formula; symmetry; case; method; volume [Å^3/atom]; experiment
TaTi; P4/nmm; 2 + 2 superlattice; MS-B86bl; 17.5; -
tetragonal Sr₃MgSe₄; P4/mmm; -; PET-MAD-S 1.6 (machine-learned potential); 28.5; -
tetragonal YGaGe₂; P4/mmm; -; SevenNet-0 (machine-learned potential); 20.2; -
tetragonal MnCr; P4/nmm; periodic 4/4 multilayer; DFT-PBEsol; 10.8; -
rhombohedral BaLa₂Fe; R3m; -; MACE-MPA-0 (machine-learned potential); 36.5; -
L12 TaCo₃; -; -; PET-OMat-S (machine-learned potential); 12.0; volume 12.36 Å³/atom (diffraction)
CaCdSi2O6; P4/mmm; 1 + 1 superlattice; DFT-HSE06; 9.1; -
hexagonal MoAs₂; P6₃/mmc; -; DFT (LDA); 18.3; MoAs2 (C2): volume 16.77 Å³/atom (diffraction)
orthorhombic In₂Au₄BiSb; Amm2; periodic 1/1 multilayer; DFT-PBEsol; 21.8; -
Cu2CdGeSe2S2; Fmm2; 1 + 1 superlattice; DFT-r2SCAN; 21.4; -
tetragonal LaCoIn₂Bi; P4/mmm; -; DFT-r2SCAN; 25.6; -
Co4Pt2Cu3Ni3; Pmm2; 1 + 1 superlattice; SevenNet-0 (machine-learned potential); 12.1; -